First-principles data

crystal, space group, system, experimental value, functional, maximum site-projected spin moment [μ_B]
Mg3SSeTe, P3m1, "Sb substituting for Mg (next to 1 S and 3 Se), 1 in 12", -, SCAN, 0.261
InSbNi2O6, R3, -, "ordered moment 1.89 μB (trigonal corundum-related Ni3TeO6 type, for Ni, 1.7 K, neutron powder diffraction)", LDA, 1.341
PtCoCu6, P4/mmm, -, -, BLYP, 1.416
GeCr2SiTe6, R3, "sheet, 2 layers", -, rVV10, 2.994